{"compound": "AlB3P4", "space_group": "Imm2", "method": "MACE-MPA-0 (machine-learned potential)", "remark": "doubtful: it includes the strain energy of another functional's geometry", "heat of formation [eV/atom]": 0.19}
{"compound": "γ′-Ni3Al", "space_group": "Pm-3m", "method": "r²SCAN", "remark": "doubtful: it includes the strain energy of another functional's geometry", "heat of formation [eV/atom]": -0.43, "experiment": "formation enthalpy -37.6 kcal/mol (Cu3Au type)"}
{"compound": "cubic strontium zirconate", "method": "r²SCAN", "heat of formation [eV/atom]": -3.55, "experiment": "SrZrO3 (Pnma): formation enthalpy -1767.3 kJ/mol (298 K)"}
{"compound": "aluminum nitride", "space_group": "P6_3/mmc", "method": "SevenNet-l3i5 (machine-learned potential)", "remark": "doubtful: it includes the strain energy of another functional's geometry", "heat of formation [eV/atom]": -0.91, "experiment": "AlN (hexagonal, P63mc): formation enthalpy -78.47 kcal/mol"}
{"compound": "TaNiGe2", "space_group": "I4/mmm", "method": "PBE", "heat of formation [eV/atom]": 0.09}
{"compound": "Ga6PAs4Sb", "space_group": "R3", "method": "PBE", "heat of formation [eV/atom]": -0.30}
{"compound": "WMoO6", "space_group": "Fm-3m", "method": "LDA", "remark": "doubtful: it includes the strain energy of another functional's geometry", "heat of formation [eV/atom]": -2.33}
{"compound": "yttrium(III) selenide", "system": "two-dimensional (2D) nanosheet", "method": "SevenNet-l3i5 (machine-learned potential)", "heat of formation [eV/atom]": -1.83}
{"compound": "Y2Li2MgSn", "space_group": "P-6m2", "method": "PET-OMat-S (machine-learned potential)", "heat of formation [eV/atom]": -0.28}
{"compound": "Li4VH4", "space_group": "I4/m", "method": "PBEsol", "remark": "not the ground state", "heat of formation [eV/atom]": -0.19}
{"compound": "Ga2PSb", "space_group": "P3m1", "method": "PBEsol", "heat of formation [eV/atom]": -0.17}
{"compound": "In2Al5PAs6", "space_group": "Cm", "method": "PBE", "heat of formation [eV/atom]": -0.42}
{"compound": "Sr2SnPbO6", "space_group": "P4/mmm", "method": "PBEsol", "remark": "doubtful: it includes the strain energy of another functional's geometry", "heat of formation [eV/atom]": -2.00}
{"compound": "InScZnO4", "space_group": "R3m", "method": "LDA", "heat of formation [eV/atom]": -2.52}
{"compound": "HfTi3O8", "space_group": "C2/m", "method": "PBEsol", "heat of formation [eV/atom]": -3.18}
{"compound": "IrCu", "space_group": "R-3m", "method": "PBEsol", "heat of formation [eV/atom]": 0.11}
{"compound": "WTiSi4", "space_group": "Cmme", "method": "PET-OMAD-S (machine-learned potential)", "heat of formation [eV/atom]": -0.48}
{"compound": "InGaAlAs3", "space_group": "P3m1", "method": "LDA", "heat of formation [eV/atom]": -0.30}
{"compound": "W3Ag", "space_group": "P2/m", "method": "r²SCAN", "heat of formation [eV/atom]": 0.51}
{"compound": "Zr4CP4", "space_group": "I4/mmm", "method": "PBEsol", "heat of formation [eV/atom]": -0.53}
{"compound": "RuCoNiSi6", "space_group": "P3m1", "method": "vdW-DF", "remark": "doubtful: it includes the strain energy of another functional's geometry", "heat of formation [eV/atom]": -0.13}
{"compound": "Pd3Bi2Te2", "space_group": "R-3m", "method": "PBEsol", "heat of formation [eV/atom]": -0.27}
{"compound": "LaScTa2S8", "space_group": "Cm", "method": "MACE-MPA-0 (machine-learned potential)", "heat of formation [eV/atom]": -1.22}
{"compound": "Fe3CoPd3Ni5", "space_group": "Pmm2", "method": "MACE-MPA-0 (machine-learned potential)", "heat of formation [eV/atom]": -0.04}
{"compound": "RbCuO", "space_group": "I4/mmm", "method": "SevenNet-0+D3(BJ) (machine-learned potential)", "heat of formation [eV/atom]": -0.96}
{"compound": "fluorite-type platinum dialuminide", "space_group": "Fm-3m", "method": "PBEsol", "heat of formation [eV/atom]": -0.88, "experiment": "formation enthalpy -252 kJ/mol, or -0.8706 eV/atom (quoted from the de Boer and Pretorius compilations)"}
{"compound": "Pd3AgCuIn", "space_group": "P3m1", "method": "PBEsol", "heat of formation [eV/atom]": -0.28}
{"compound": "VMoN2", "space_group": "P-6m2", "method": "PET-OMAD-S (machine-learned potential)", "heat of formation [eV/atom]": -0.96}
{"compound": "Sc2AlN3", "space_group": "C2/c", "method": "PBE", "heat of formation [eV/atom]": -1.58}
{"compound": "PdNi6AuIn4", "space_group": "Pmm2", "method": "r²SCAN", "remark": "doubtful: it includes the strain energy of another functional's geometry", "heat of formation [eV/atom]": -0.05}
{"compound": "In5Al2N7", "space_group": "C2", "method": "PET-OMat-S (machine-learned potential)", "heat of formation [eV/atom]": -0.36}
{"compound": "Cu2HgSnS4", "space_group": "I-42m", "method": "SevenNet-l3i5 (machine-learned potential)", "heat of formation [eV/atom]": -0.30}